{"formula": "Cu1 Fe3 Ni7 Pt1", "sg": "Pmmm, #47", "xc": "DFT-r2SCAN", "compression modulus [GPa]": 208}
{"formula": "crystalline borazine (BNH2)", "case": "under 1.5 GPa", "xc": "r²SCAN+D3(BJ)", "mean atomic volume [Å³/atom]": 8, "experimental value": "BNH2 (P43212) at ambient pressure: volume 10.14 Å³/atom (diffraction)"}
{"formula": "Pb3 Se1 Te2", "sg": "P-3m1, #164", "xc": "r²SCAN+rVV10", "compression modulus [GPa]": 47}
{"formula": "Ca2 Hf1 S4", "sg": "Pbam, #55", "xc": "GLLB-SC", "harmonic average of the effective mass of holes over crystal directions [m_e]": 0.797}
{"formula": "C4 Si1 Ta2 Zr1", "sg": "P3m1, #156", "xc": "DFT-HSE06", "remark": "without LO-TO splitting", "highest optical phonon frequency at Γ [1/cm]": 721}
{"formula": "Au2 Ga3 Zn1", "sg": "P-4m2, #115", "xc": "DFT-PBEsol", "mean atomic volume [Å³/atom]": 18}
{"formula": "Hg6 Mg2 Sr1", "sg": "Immm, #71", "case": "(001)-plane biaxial strain: +3.6%, cell clamped out of plane", "xc": "DFT-HSE06", "remark": "doubtful", "energy relative to the unstrained structure [meV per atom]": 14.74}
{"formula": "BeCd4S5", "sg": "R3m", "xc": "DFT-PBEsol", "harmonic average of the effective mass of holes over crystal directions [m_e]": 0.362}